When Sr$_3$NiFe$_2$O$_6$ (P4/mmm) is calculated with SevenNet-l3i5 (machine-learned potential), the lowest optical phonon at the zone centre (negative if imaginary) is 72.61 cm⁻¹.
When PbSi$_5$C$_5$Sn (P3m1) is calculated with MACE-MPA-0 (machine-learned potential), the lowest optical phonon at the zone centre (negative if imaginary) is 23.40 cm⁻¹.
We ran DFT (PBEsol) on Ruddlesden-Popper Sr2TiO4 (I4/mmm) (+1.5% biaxial strain in the (100) plane) and found that its lowest optical phonon at the zone centre (negative if imaginary) is 65.44 cm⁻¹.
When LuTaO$_4$ (P$\bar{4}$m2) is calculated with DFT-LDA, the lowest optical phonon at the zone centre (negative if imaginary) is -130.6 cm⁻¹, the mean electronic relative permittivity is 5.883, the long-wavelength refractive index (mean over directions) is 2.425 and the birefringence (extraordinary less ordinary index) is -0.269. In experiments on LuTaO4 (M'-type fergusonite, P2/a, P2/c), the electronic permittivity is 4.18 (ceramic, 300 K, infrared reflectivity fit).